First-principles data

Formula  Symmetry  System  Theory  Remark  Result  expt.
fluorite TiO$_2$  Fm$\bar{3}$m  -  PBE  -  atomic volume 9.4 Å3/atom  TiO2 (P42/mnm): volume = 10.39 Å³/atom (300 K, diffraction)
HfSe$_2$  -  freestanding sheet, ε$_{biax}$ = +1% in plane  PBEsol  -  electron affinity 4.99 eV  -
Sc$_2$AlN$_3$  I4/mmm  -1.2% isotropic strain within the (110) plane  PBE  without LO-TO splitting  maximum zone-center phonon frequency (no LO-TO splitting) 721 cm-1  -
InGa$_3$Se$_4$  P3m1  [11$\bar{2}$0] axis strained uniaxially by -0.75%  PET-OMat-S+D3(BJ) (machine-learned potential)  -  strain energy 0.384 meV per atom; uniaxial stress (tension positive) -0.612 GPa  -
Ta$_3$Hf$_3$C$_2$N  P3  -  PBEsol  -  density of states N(E) averaged over approximately E$_F$ ± 0.2 eV 0.629 states/eV per atom  -
TaVO$_5$  Cm  -  PBE  -  effective mass of electrons 3.49 m0  -
In$_3$B$_4$As$_3$Sb$_4$  R3m  -  PBE  -  atomic volume 22.9 Å3/atom  -
ZrS$_2$  Fm$\bar{3}$m  -  r²SCAN  -  E − E(P42/nmc) 65.93 meV per atom  -
TaAg  P4/nmm  +3% [110]/[001] shear strain  r²SCAN  -  mean nearest-neighbour distance 2.763 angstrom; minimum first-shell distance around Ta 2.761 angstrom; distance from Ta to its farthest first-shell neighbor 3.403 angstrom  -
PtNi$_7$Ge$_7$Si  Cm  ε$_{biax}$ = +1.6% in the (001) plane, all other strains zero  SevenNet-0 (machine-learned potential)  -  strain energy 5.723 meV per atom; direction-averaged in-plane stress σ$_{ip}$ (positive for tension) 3.996 GPa  -
Y3Al2BN6  P3m1  -  PET-OMAD-S (machine-learned potential)  -  formation energy from the elements -1.03 eV per atom  -
SiO$_2$  C2/c  -  PBEsol  -  atomic volume 15.2 Å3/atom  volume = 17.22 Å³/atom (diffraction)
NiGa$_2$O$_4$  R3m  [0001] axis strained uniaxially by +2.25%  PBE+U  -  largest atomic spin magnetic moment 1.793 μB  -
HgMnSSe  Cm  +1.5% isotropic strain within the (001) plane  PET-OMat-S (machine-learned potential)  doubtful  strain energy 2.745 meV per atom; direction-averaged in-plane stress σ$_{ip}$ (positive for tension) 1.119 GPa  -
Cd$_2$Bi  P6$_3$/mmc  under 6 GPa pressure  r²SCAN  -  atomic volume 23.9 Å3/atom  -
HfW$_3$Si$_4$  Pmm2  -  PET-OMAD-S (machine-learned potential)  -  modulus of rigidity (Hill average) 59.29 GPa; VRH-averaged elastic modulus E 159.8 GPa  -
Gd$_3$Pt$_4$Au$_7$  Pnnm  -  PBE+U  -  formation energy from the elements -0.56 eV per atom  -
tausonite (SrTiO$_3$)  -  ε$_{biax}$ = +1.5% in the (001) plane, all other strains zero  r²SCAN  doubtful  hole effective mass (harmonic mean over directions) 1.217 m0  -
Ba$_3$HfTi$_2$O$_9$  Cm  -2.25% isotropic strain within the (001) plane  PBEsol  -  distance from Ba to its farthest first-shell neighbor 2.916 angstrom; lattice strain perpendicular to the (001) planes 1.351 %  -
PbHgSe2  R-3m  -  PBE  -  density of states N(E) averaged over approximately E$_F$ ± 0.2 eV 0.208 states/eV per atom; average Fermi velocity 5.206 10⁵ m/s  -
Ca$_2$InGe  Fmmm  -  PBE+D3  -  atomic volume 25.3 Å3/atom  -
wurtzite GeC  -  -  r²SCAN+rVV10  doubtful: it includes the strain energy of another functional's geometry  E − E(Cm) -383.5 meV per atom  -
beta-Ge3N4  P63/m  -  PBE  doubtful  hole effective mass (harmonic mean over directions) 6.295 m0  -
NbO$_2$  C2/m  -  PBE  -  density ρ 5.023 g/cc; mean nearest-neighbour distance 1.938 angstrom; lattice parameter along the a axis 13.27 angstrom; cell length b 3.887 angstrom; length of lattice vector c 6.872 angstrom; β angle of the conventional unit cell 111.3 degrees  NbO2 (I41/a): density = 5.9 g/cm³ (X-ray)